When HoScO3 (Pnma) is measured, the band gap is 5.95 eV (film, ellipsometry). We ran HSE06 hybrid DFT on HoScO3 [Pnma] (remark: 4f levels left out) and found that its calculated electronic band gap is 6.40 eV.

When GaSb(BO₃)₂ [C2, monoclinic] is calculated with HSE06 hybrid DFT, the total magnetic moment per atom is 0.00 μB/atom.

We ran DD-RSH-CAM with spin-orbit coupling on CaZnOS [P6₃mc, hexagonal] and found that its calculated smallest vertical gap relative to the band gap E_g, both from DD-RSH-CAM is 0.00 eV.

We ran r2SCAN meta-GGA on BaRh₃Ga₂ [P6/mmm, hexagonal] and found that its elastic shear modulus is 61 GPa and its tensile modulus is 159 GPa.

We ran r2SCAN+rVV10 on Bi2GeSe4 [R-3m] and found that its bulk elastic modulus is 38 GPa.

We ran r2SCAN meta-GGA on the Mg₅Al₇O₁₆ (001) surface [P2/m, monoclinic] (remark: on the AlO2 side of (001), nearest to O) and found that its DFT-r2SCAN reaction barrier for CH₄ dissociation from the adsorbed molecular precursor is 0.54 eV, its DFT-r2SCAN reaction barrier for CH₄ dissociation starting from the free molecule and clean surface is 0.442 eV and its r2SCAN saddle-point energy for CH₄ dissociation is 0.44 eV.

We ran r2SCAN+rVV10 on ordered Rb₀.₅Na₂.₅Bi [P3m1, trigonal] and found that its calculated electronic band gap is 0.08 eV.

When the Ag₂CuSbTe₄ (102) surface [I4̄2m, tetragonal] is calculated with r2SCAN meta-GGA, the work function Φ is 5.25 eV.

When ZrRuH₃ [Cmcm, orthorhombic] is calculated with r2SCAN+rVV10, the surface energy γ of the lowest-energy face in its most stable termination is 1.04 J/m2.

When the Ti₃C₂ (011̄2) surface [P3̄m1, trigonal] is calculated with r2SCAN meta-GGA, the work function Φ is 3.80 eV.

We ran r2SCAN meta-GGA on Cu2CdGeTe2S2 [C2] and found that its density ρ is 5.48 g/cm³, its energy above the convex hull of competing phases is 41 meV per atom and its cohesive energy per atom is 3.24 eV per atom.

When ScInTe₃ [Cmc2₁, orthorhombic] is calculated with HSE06 hybrid DFT, the average volume per atom is 35.2 Å³/atom.

We ran r2SCAN meta-GGA on BaCuSn₂ [Cmcm, orthorhombic] and found that its density ρ is 6.63 g/cm³, its energy above the convex hull of competing phases is 25 meV per atom, its cohesive energy per atom is 3.59 eV per atom and its D(E_F) is 0.45 per eV per atom.

We ran r2SCAN meta-GGA on Sm₂Cu₅Al₅ [Pmmm, orthorhombic] and found that its bulk elastic modulus is 109 GPa.

When ordered Mg₀.₅Hg₀.₂₅Cd₀.₂₅Se [P4̄m2, tetragonal] is calculated with r2SCAN+rVV10, the total magnetic moment per atom is 0.00 μB/atom.

We ran r2SCAN0 on β-Y₂Si₂O₇ [C2/m, monoclinic] and found that its total magnetic moment per atom is 0.00 μB/atom.